DFT results

r2SCAN+rVV10 gives TiNb2S4Se2 (space group P-3m1) (remark: doubtful: it includes the strain energy of another functional's geometry) a ΔE$_f$ of -1.22 eV/atom.
HSE06@PBE gives a 2D form of ordered PtSe$_{0.25}$S$_{1.75}$ (+0.5% biaxial strain in its plane) (remark: doubtful) a conduction band minimum below the vacuum level of 4.44 eV.
PBE+D3 predicts that TlSe (space group P6$_3$/mmc) (+1% biaxial strain in the (0001) plane) has a N(E) within ~0.2 eV of E$_F$ of 0.538 states/eV per atom and a mean magnitude of the group velocity on the Fermi surface of 5.446 10⁵ m/s.
SCAN predicts that HfZr (space group R-3m) has a N(E) within ~0.2 eV of E$_F$ of 1.408 states/eV per atom and a mean magnitude of the group velocity on the Fermi surface of 4.725 10⁵ m/s.
SevenNet-0 (machine-learned potential) gives In4Al2PSb5 (space group P3m1) a lowest zone-center optical phonon frequency (negative if imaginary) of 21.30 cm^-1.
PBE gives SnGaMg$_6$ (space group P4/mmm) a ρ$_{calc}$ of 3.208 g/cm3, a mean nearest-neighbor separation of 3.084 angstrom, an a of 4.429 angstrom, a c lattice constant of 8.819 angstrom and an average distance from the Ga site to its 12 nearest neighbors of 3.089 angstrom.
r2SCAN gives theta-TaN (space group P-6m2) a N(E) within ~0.2 eV of E$_F$ of 0.034 states/eV per atom.
PBEsol gives Ga3AlN2P2 (space group P3m1) (+2% biaxial strain in the (11-20) plane) a N(E) within ~0.2 eV of E$_F$ of 0.091 states/eV per atom, a strain-induced change in total energy of 7.695 meV/atom and a direction-averaged in-plane stress σ$_{ip}$ (positive for tension) of 4.109 GPa.
MEAM (force field) predicts that Ni$_6$FeMn (space group P4/mmm) (-1.6% biaxial strain in the (001) plane) has a strain-induced change in total energy of 4.708 meV/atom and a direction-averaged in-plane stress σ$_{ip}$ (positive for tension) of -4.297 GPa.
PBE gives Pb2ZrSnO6 (space group I4mm) (+1% biaxial strain in the (001) plane, other dimensions held) a strain-induced change in total energy of 2.319 meV/atom and a direction-averaged in-plane stress σ$_{ip}$ (positive for tension) of 2.884 GPa.
PBE predicts that V$_2$TaNbO$_8$ (space group Pm) (+1.5% biaxial strain in the (001) plane) has a maximum distance from Ta to its first-shell neighbors of 2.158 angstrom and an out-of-plane strain ε$_⊥$ for the (001) orientation of -1.746 %.
PBE predicts that ordered Ru$_2$Ge$_{0.5}$Si$_{0.5}$ (space group P$\bar{6}$m2) (at 6 GPa) has a N(E) within ~0.2 eV of E$_F$ of 1.276 states/eV per atom and a spin polarization P close to the Fermi level of -21.90 %.
Experimentally, Au (Fm-3m) has a density of 19.3 g/cm³ (pure). LDA gives Au (space group I4/mmm) a ρ$_{calc}$ of 19.55 g/cm3, a mean nearest-neighbor separation of 2.804 angstrom, an a of 3.389 angstrom, a c lattice constant of 2.914 angstrom and an average distance from the Au site to its 14 nearest neighbors of 2.987 angstrom.
PBEsol predicts that AlGa$_6$As$_7$ (space group R3m) (+1.5% uniaxial strain along [1-100]) has an electron effective mass of 0.03 m_e.
PBEsol predicts that HfMo2N3 (space group P-6m2) has a N(E) within ~0.4 eV of E$_F$ of 0.398 states/eV per atom.
PBE predicts that V$_2$WNbO$_8$ (space group Pmmm) has a ΔE$_f$ of -2.25 eV/atom.
GW (G0W0 from PBE) gives PbTiO3 (space group R3m) (remark: doubtful: the step to a band edge, which was taken from another method's bands, may not hold here) a calculated lowest direct band-gap energy E$_{dir}$ of 3.742 eV.
PBEsol gives MnCs$_2$S$_2$ (space group Ibam) a maximum spin magnetic moment on a single atom of 4.325 μ_B.
PBEsol gives Ru$_2$BaAs$_2$ (space group I4/mmm) (at 20 GPa) a N(E) within ~0.2 eV of E$_F$ of 0.374 states/eV per atom.
PBE gives Ti$_2$NiFeO$_6$ (space group R3) (-1% biaxial strain in the (0001) plane) a maximum spin magnetic moment on a single atom of 3.669 μ_B, a strain-induced change in total energy of 5.607 meV/atom and a direction-averaged in-plane stress σ$_{ip}$ (positive for tension) of -2.754 GPa.
MACE-MPA-0 (machine-learned potential) gives Ti$_2$YKO$_6$ (space group P4/mmm) a Hill shear modulus of 97.77 GPa, a Young's modulus E in the Hill approximation of 248.8 GPa, an elastic constant C$_{11}$ of 306.0 GPa, an elastic constant C$_{12}$ of 108.7 GPa, an elastic constant C$_{13}$ of 115.3 GPa and an elastic constant C$_{33}$ of 355.0 GPa.
As measured, unstrained NbNaO3 (Pbcm) has a volume of 11.88 Å³/atom (diffraction). PBE gives NbNaO$_3$ (space group R3m) (+0.8% biaxial strain in the (0001) plane) a volume per atom of 12.9 Å^3/atom.
SevenNet-0 (machine-learned potential) predicts that a sheet of SnBiSbTe4 has a ΔE$_f$ of -0.25 eV/atom.
PBE gives Sn$_2$InCuP$_4$ (space group I$\bar{4}$) a lowest zone-center optical phonon frequency (negative if imaginary) of 81.72 cm^-1.
Experimentally, PtMo3 (A15, Pm-3n) has a band gap of 0 eV (a metal, no gap). r2SCAN gives PtMo$_3$ (space group Pm$\bar{3}$m) a calculated band gap of 0.00 eV.
r2SCAN predicts that a 2D form of ordered AlSe$_{0.5}$S$_{0.5}$ has a conduction band minimum below the vacuum level of 3.87 eV.
PBEsol predicts that Ge$_2$ZrSnO$_6$ (space group I4mm) has a ρ$_{calc}$ of 5.549 g/cm3, a mean nearest-neighbor separation of 2.055 angstrom, an a of 5.696 angstrom, a c lattice constant of 8.323 angstrom and an average distance from the Ge site to its 4 nearest neighbors of 2.305 angstrom.
r2SCAN predicts that Co4B3 (space group C2/c) has a calculated band gap of 0.00 eV.
HSE06@PBE predicts that a 2D form of Sb$_2$SeTe$_2$ (-1% uniaxial strain along a shortest lattice vector) (remark: doubtful) has a conduction band minimum below the vacuum level of 4.31 eV.
PBEsol predicts that TiZrSr$_2$O$_6$ (space group P4/mbm) has a ρ$_{calc}$ of 5.351 g/cm3, a mean nearest-neighbor separation of 2.113 angstrom, an a of 5.617 angstrom and a c lattice constant of 8.071 angstrom.
MACE-MPA-0 (machine-learned potential) predicts that MnFe2Co2Ni7 (space group P-4m2) has an elastic constant C$_{44}$ of 132.7 GPa, a Hill-averaged Poisson ratio of 0.278, a polycrystalline longitudinal sound velocity of 6.178 km/s, a transverse sound velocity v$_t$ of the polycrystalline aggregate of 3.424 km/s and a Debye temperature Θ$_D$ from the average sound velocity of 506.3 K.
r2SCAN predicts that AgNi (space group R$\bar{3}$m) (at 1.5 GPa) has a mean magnitude of the group velocity on the Fermi surface of 3.853 10⁵ m/s and a maximum spin magnetic moment on a single atom of 0.464 μ_B.